First-principles data

cubic Tl3TaSe4 (space group #217) | DFT-PBEsol | total magnetic moment per atom: 0.00 μB/atom
Nb3Ru (space group Cmmm) | DFT-r2SCAN | formation enthalpy: -0.08 eV atom⁻¹
tetragonal Li2Th3Sb2O4 (space group #139) | DFT-PBEsol | cell volume per atom: 18.0 Å3/atom
tetragonal Cu2GaBS4 (space group #82) | DFT-r2SCAN | mass per unit volume: 4.29 g/cm³ | ΔE vs. competing phases: 9 meV/atom | atomisation energy per atom: 4.15 eV atom⁻¹
MoMn3B4 (space group Imm2) | DFT-r2SCAN | calculated VBM–CBM gap: 0.00 eV
orthorhombic KAuSe2 (space group #47) | DFT-r2SCAN | formation enthalpy: -0.66 eV atom⁻¹
NbFeP (space group Pnma) | DFT-r2SCAN | bulk modulus K: 266 GPa
orthorhombic MnTaN2 (space group #63) | DFT-r2SCAN | total magnetic moment per atom: 0.00 μB/atom
trigonal Cs2Mo3Se7 (space group #150) | the learned potential PET-MAD, at its own relaxed structure and not DFT's | equilibrium volume predicted by a machine-learned interatomic potential: 31.74 Å3/atom | ΔEf (MLIP-only relaxation): -0.885 eV atom⁻¹ | energy above hull after MLIP-only relaxation: 45 meV/atom
tetragonal CoI2 (space group #137) | r²SCAN+rVV10 | mass per unit volume: 5.02 g/cm³ | ΔE vs. competing phases: -94 meV/atom | atomisation energy per atom: 2.89 eV atom⁻¹ [lab value: CoI2 (P-3m1): density = 5.68 g/cm³ (288 to 298 K), cohesive energy = 2.52 eV per atom (heats of formation)]
tetragonal TiV2BeGe (space group #139) | DFT-r2SCAN | cell volume per atom: 13.3 Å3/atom
monoclinic Cr3O5 (space group #15) | r²SCAN+U | formation enthalpy: -2.25 eV atom⁻¹
triclinic NiMo2S4 (space group #2) | DFT-r2SCAN | mass per unit volume: 5.64 g/cm³ | ΔE vs. competing phases: 74 meV/atom | atomisation energy per atom: 4.73 eV atom⁻¹ | total DOS at the Fermi energy: 0.18 per eV per atom
RaAl2Se4 (space group I422) | a fit to the RPA's screening (on r²SCAN's bands) | reciprocal screening length: 1.18 Å⁻¹
GdCoIn5 (space group P4/mmm) | DFT-r2SCAN | total magnetic moment per atom: 0.00 μB/atom
trigonal EuB2O3F2 (space group #157) | DFT-PBEsol | ΔE(f → empty bands) in the Hubbard-I limit: 4.1 eV
monoclinic MgS2O7 (space group #15) | DFT-PBE | total magnetic moment per atom: 0.00 μB/atom
tetragonal Ba2AgRuO5 (space group #123) | DFT-r2SCAN | formation enthalpy: -1.89 eV atom⁻¹
cubic Ac2NiMnO6 (space group #225) | r²SCAN+U | conduction-band effective mass: 0.73 m₀
SbSBr (space group Pnma) | r²SCAN+D4 | formation enthalpy: -0.51 eV atom⁻¹
rhombohedral CoMnS2 (space group #160), element: Co | r²SCAN+U+V (U and V by linear response) | r2SCAN+U+V band gap: 3.05 eV
tetragonal Cs2Cr7O16 (space group #111) | DFT-r2SCAN | formation enthalpy: -2.13 eV atom⁻¹
monoclinic Ca2AuBi (space group #11) | r²SCAN+rVV10 | mass per unit volume: 7.21 g/cm³ | ΔE vs. competing phases: 10 meV/atom | atomisation energy per atom: 3.65 eV atom⁻¹
rhombohedral Ba2SeI2 (space group #166) | DFT-r2SCAN | formation enthalpy: -2.15 eV atom⁻¹
Cs3InSn4 (space group Cmc21) | DFT-r2SCAN | cell volume per atom: 48.6 Å3/atom
rhombohedral AgCrSe2 (space group #166) | r²SCAN+rVV10 | bulk modulus K: 81 GPa [lab value: AgCrSe2 (R3m): bulk modulus = 57.8 GPa (roughly, at room temperature, from ultrasonic speeds of sound)]
orthorhombic Fe3Al2Si4 (space group #63) | DFT-PBE | total magnetic moment per atom: 0.00 μB/atom
SrLu2O4 (space group P2/m) | DFT-r2SCAN | cell volume per atom: 16.1 Å3/atom
rhombohedral Rb2NiPdF6 (space group #166) | r²SCAN+U | cell volume per atom: 14.6 Å3/atom
tetragonal NiPtAl4 (space group #141) | DFT-r2SCAN | cell volume per atom: 16.1 Å3/atom
Heusler Ru2HfSn | DFT-PBE | formation enthalpy: -0.59 eV atom⁻¹
TlS (space group P21/c) | DFT-HSE06 | calculated Eg^dir: 1.85 eV [lab value: TlS (TlS II, α-NaFeO2 type, R-3m): optical gap = 1.0 eV (298 K, metastable high-pressure phase, measured at ambient pressure; approximate, ±0.1 eV, optical absorption)]